crystal	symmetry	case	theory	remark	result	observed
2H delafossite CuAlO2	-	+1.5% equibiaxial strain in (10-10)	DFT (PBEsol)	-	mean electron effective mass 0.64 m_e	-
C	C2/m	[100] axis strained uniaxially by +1%	vdW-DF2	-	hole mass (harmonic mean over directions) 0.571 m_e; energy relative to the unstrained cell 1.877 meV/atom; uniaxial stress, positive in tension 9.745 GPa	C (diamond, Fd-3m): hole mass = 1.1 m_e (single crystal, effective mass from Hall data, natural p-type, Hall measurements)
Zr2VMnGe2	P-4m2	-	DFT (LDA)	-	lowest optical phonon at the zone centre (negative if imaginary) 70.96 cm⁻¹	-
MgZn6S7	R3m	-	TM	doubtful: it includes the strain energy of another functional's geometry	formation energy -0.9 eV/atom	-
Fe3Ni5	P4/mmm	9 GPa	DFT (r2SCAN)	-	volume 11 Å³/atom	-
BaMn2O8	P-3m1	-	r2SCAN+D3(BJ)	doubtful	hole mass (harmonic mean over directions) 3.069 m_e	-
Mn3Cu3Se8	R-3m	120-degree spin ordering	HISS	doubtful: the result may owe much to the strain of another method's geometry	energy relative to the parallel start 140.5 meV per Mn atom	-
CH5NO2	Pc	-	HSE06+D3	-	lattice constant b 4.629 Å; lattice constant c 8.979 Å; density 1.350 g/cm³; mean distance to the nearest neighbour 1.099 Å; β of the conventional cell 89.56 °; shortest distance from C to its first shell of neighbours 1.104 Å	a = 3.775, b = 4.674, c = 9.095 Å (single crystal, 200 K, single-crystal X-ray diffraction, on the paper's own axes)
NbTi2O6	P312	-	DFT (r2SCAN)	doubtful: the cells may be in different spin or electronic states, so their differences needn't come from the stated change	density of states within about 0.2 eV of the Fermi level 0.631 states/eV per atom	-
HfRh5	Cmmm	+1% equibiaxial strain in (001)	r2SCAN+SOC	-	density of states within about 0.2 eV of the Fermi level 1.104 states/eV per atom	-
TaNi4Al5	P4/mmm	+1% equibiaxial strain in (001)	DFT (PBEsol)	-	density of states within about 0.2 eV of the Fermi level 0.404 states/eV per atom; energy relative to the unstrained cell 1.209 meV/atom; mean in-plane stress, positive in tension 1.937 GPa	-
Ca2P2O7	C2/m	-	DFT (r2SCAN)	-	formation energy -3.0 eV/atom	Ca2P2O7 (phase not stated): formation enthalpy = -3333.4 kJ/mol (298 K)